Computed values

Calculations on Zr2TiPd2In3 in No. 38 with PET-OMat-S (machine-learned potential) (remark: without LO-TO splitting) yield a highest phonon wavenumber at q = 0 (without LO–TO splitting) of 193 1/cm. Calculations on PdPtH6 in No. 148 with SG4 yield an electronic density of states near the Fermi level (within about 0.2 eV) of 0.137 states/eV per atom. With HSE, we obtain for HfMnPdRh in F-43m a softest optical mode frequency at q = 0 (negative if unstable) of 126.2 1/cm. Calculations on Ca4AsSeSCl in No. 119 with r²SCAN yield a ρ_calc of 3.144 g/cm^3, an average nearest-neighbor distance ⟨d_NN⟩ of 2.872 angstrom, a unit cell dimension a of 5.834 angstrom, a cell parameter along the c axis of 11.85 angstrom, an average distance from S to its 6 nearest neighbors of 2.909 angstrom and an average distance from Se to its 6 nearest neighbors of 2.959 angstrom. Calculations on Rh in No. 166 with GFN1-xTB (tight binding) yield a mean atomic volume of 14 Å^3/atom. Measurements on Rh (Fm-3m) find a volume of 13.75 Å³/atom (diffraction). With HSE, we obtain for Be2Mg3Se5 in R3m a calculated lowest direct band-gap energy E_dir of 3.656 eV. With HSE, we obtain for Ni2CuIn in No. 123 an electronic density of states near the Fermi level (within about 0.2 eV) of 0.219 states/eV per atom. Calculations on Ir4P4TeS3 in No. 146 with r²SCAN+D3(BJ)-ATM yield a mean electronic dielectric constant ε_∞ of 13.95 and a long-wavelength index of refraction (isotropic average) of 3.735. Calculations on HfPd6Zn in No. 123 (-0.75% isotropic strain within the (001) plane) with r²SCAN+D3(BJ)-ATM yield a mean atomic volume of 15 Å^3/atom. With MACE-MPA-0 (machine-learned potential), we obtain for GeSi7C2 in No. 160 (remark: without LO-TO splitting) a highest phonon wavenumber at q = 0 (without LO–TO splitting) of 620 1/cm. With GGA-PBEsol, we obtain for L21 MnCo2Ge (P = 7.5 GPa) a mean atomic volume of 11 Å^3/atom. With LDA, we obtain for ZrSn2S3Se3 in No. 156 (+0.75% axial strain in the [11-20] direction) a mean atomic volume of 23 Å^3/atom. Calculations on SrPd2SiP in No. 107 with PET-OMAD-S (machine-learned potential) yield a softest optical mode frequency at q = 0 (negative if unstable) of 106.2 1/cm. With SevenNet-l3i5 (machine-learned potential), we obtain for ScHfRh2 in No. 225 a mean atomic volume of 17 Å^3/atom. Calculations on Zn2Mg2SeTe3 in No. 160 (uniaxially strained by +2% along [11-20], zero transverse strain) with GW (G0W0 from r²SCAN) yield a calculated lowest direct band-gap energy E_dir of 2.671 eV. With GGA-PBEsol, we obtain for TlCdRhCl6 in P312 (-0.5% biaxial strain in the (10-10) plane) (remark: without LO-TO splitting) a highest phonon wavenumber at q = 0 (without LO–TO splitting) of 322 1/cm. Calculations on Ge5C in No. 44 with r²SCAN yield a ρ_calc of 5.556 g/cm^3, an average nearest-neighbor distance ⟨d_NN⟩ of 2.159 angstrom, a unit cell dimension a of 3.740 angstrom, a cell parameter along the b axis of 11.27 angstrom, a cell parameter along the c axis of 5.323 angstrom and an average distance from the C site to its 4 nearest neighbors of 2.077 angstrom. With rSCAN, we obtain for CaLaAuGa in No. 216 an electronic density of states near the Fermi level (within about 0.2 eV) of 0.593 states/eV per atom and a mean magnitude of the group velocity on the Fermi surface of 5.174 10⁵ m/s. Calculations on K3RbTl4S4 in P3m1 with GGA-PBEsol yield a mean atomic volume of 32 Å^3/atom. With HSE, we obtain for Mo6RhAg in Pm-3 a mean atomic volume of 15 Å^3/atom. With r²SCAN, we obtain for CoPtNi2 in No. 22 a unit cell dimension a of 5.141 angstrom, a cell parameter along the b axis of 5.142 angstrom, a cell parameter along the c axis of 7.240 angstrom, a ρ_calc of 12.89 g/cm^3, an average nearest-neighbor distance ⟨d_NN⟩ of 2.565 angstrom and an average distance from Co to its 12 nearest neighbors of 2.567 angstrom. Calculations on rhombohedral ZnIn2S4 (+1% isotropic strain within the (0001) plane) with HSE06+D3 yield a calculated lowest direct band-gap energy E_dir of 1.237 eV. Measurements on unstrained ZnIn2S4 (R3m) find a band gap of 2.86 eV (single crystal, optical absorption at room temperature). Calculations on Sc4In2GaN7 in R3m with r²SCAN yield a softest optical mode frequency at q = 0 (negative if unstable) of 67.18 1/cm, a lattice thermal conductivity at room temperature, averaged over x, y and z of 6.255 W m⁻¹ K⁻¹, a lattice thermal conductivity κ_⊥ (normal to c) at room temperature of 7.174 W m⁻¹ K⁻¹ and a Tr(κ_L)/3 at room temperature with zero isotopic mass variance of 6.263 W m⁻¹ K⁻¹. With LDA, we obtain for TaNbMo2 in P4/mmm an electronic density of states near the Fermi level (within about 0.2 eV) of 0.602 states/eV per atom and a mean magnitude of the group velocity on the Fermi surface of 7.062 10⁵ m/s.